Task: estimate the DFT (r2SCAN) result for iridium nitride (IrN<sub>2</sub>) (Pa-3).
Answer: formation energy 0.47 eV per atom

Q: What does r2SCAN+rVV10 give for the (010) surface of K$_3$TiMn$_2$P$_3$S (Cm)?
A: The ionization energy is 2.46 eV.

Q: What does r2SCAN+rVV10 give for intermetallic VCu<sub>2</sub>Bi (Pmm2) (ISPIN = 1)?
A: The volume is 16.6 Å³ per atom.

Q: What does DFT (r2SCAN) give for iron cobalt antimonide (Fe<sub>3</sub>CoSb<sub>4</sub>) (P-3m1)?
A: The largest atomic moment is 2.60 μB, the magnetisation is 0.00 T, the size of the spin polarisation at Fermi level is 0.00 % and the lead of parallel spins over the best other order is -32 meV per magnetic atom.

Task: estimate the DFT (r2SCAN) result for yttrium silicide (YSi<sub>2</sub>) (R-3m).
Answer: formation energy -0.60 eV per atom

Task: estimate the DFT (r2SCAN) result for the (100) surface of Ta3W (Pm-3n).
Answer: surface energy 2.94 J/m²

Q: What does DFT (r2SCAN) give for Ta3Ni2Ga (C2/m) (remark: the magnetic order is undecided)?
A: The largest atomic moment is 0.19 μB, the magnetisation is 0.02 T and the size of the spin polarisation at Fermi level is 1 %.

Task: estimate the DFT (r2SCAN) result for intermetallic Mn<sub>6</sub>IrAl (Amm2).
Answer: formation energy -0.26 eV per atom

Q: What does r2SCAN+rVV10 give for In<sub>2</sub>PtPdRh<sub>2</sub>Sb<sub>2</sub> (Pm)?
A: The magnetic moment is 0.00 μB per atom.

Task: estimate the r2SCAN+U result for CuGa2O4 (Imma).
Answer: shear modulus 69 GPa and Young's modulus 185 GPa

Q: What does r2SCAN+rVV10 give for bismuth iridium vanadium telluride (Bi<sub>2</sub>IrVTe<sub>6</sub>) (P2<sub>1</sub>)?
A: The density is 8.24 g/cm³, the energy above competing phases is 69 meV/atom and the cohesive energy is 3.56 eV/atom.

Q: What does RPBE give for pyrite-type OsTe<sub>2</sub> (compare: structure)?
A: The volume in RPBE is 22.96 Å³ per atom and the formation energy in RPBE is 0.006 eV per atom.
When it is measured, the volume is 21.81 Å³/atom (diffraction).

Q: What does r2SCAN+rVV10 give for lanthanum nickel telluride (La<sub>2</sub>Ni<sub>2</sub>Te<sub>5</sub>) (C2) (remark: the magnetic order is undecided)?
A: The largest atomic moment is 0.13 μB, the magnetisation is 0.00 T, the size of the spin polarisation at Fermi level is 4 % and the lead of parallel spins over the best other order is 1 meV per magnetic atom.

Q: What does r2SCAN+rVV10 give for SiS<sub>3</sub> (Pmma)?
A: The magnetic moment is 0.00 μB per atom.

Task: estimate the r2SCAN+U result for CrYSbO<sub>6</sub> (P-31c).
Answer: volume 12.2 Å³ per atom

Task: estimate the DFT (r2SCAN) result for Sr2Cu2IrO5 (C2/c).
Answer: density 7.39 g/cm³, energy above competing phases 64 meV/atom, cohesive energy 4.92 eV/atom and states at Fermi level 0.12 per eV per atom

Q: What does DFT (r2SCAN) give for gallium niobium tungsten oxide (GaNbWO<sub>6</sub>) (Pbcn)?
A: The density is 7.55 g/cm³, the energy above competing phases is 105 meV/atom, the cohesive energy is 6.12 eV/atom and the states at Fermi level is 0.14 per eV per atom.

Task: estimate the DFT (r2SCAN) result for HfTi5Cr6Ge6 (P-62m).
Answer: bulk modulus 118 GPa

Task: estimate the r2SCAN+U result for CoLiBr<sub>2</sub>F (C2/m).
Answer: density 4.16 g/cm³ and energy above competing phases 23 meV/atom

Task: estimate the DFT (r2SCAN) result for a (110)-oriented surface of manganese phosphide (Mn<sub>2</sub>P) (Fm-3m).
Answer: work function 4.32 eV

Task: estimate the DFT (r2SCAN) result for scandium vanadium nitride (ScVN<sub>2</sub>) (I4<sub>1</sub>/amd).
Answer: magnetic moment 0.00 μB per atom

Q: What does hybrid DFT (HSE06) give for Fe<sub>2</sub>NiSiO<sub>6</sub> (P2<sub>1</sub>/c) (remark: the magnetic order is undecided)?
A: The largest atomic moment is 3.86 μB, the magnetisation is 0.21 T and the lead of parallel spins over the best other order is -168 meV per magnetic atom.

Q: What does DFT (r2SCAN) give for SrFe6Sb (P4/nmm)?
A: The formation energy is -0.05 eV per atom.

Task: estimate the r2SCAN+rVV10 result for AlCu<sub>5</sub>O<sub>3</sub>S (P-1).
Answer: volume 12.2 Å³ per atom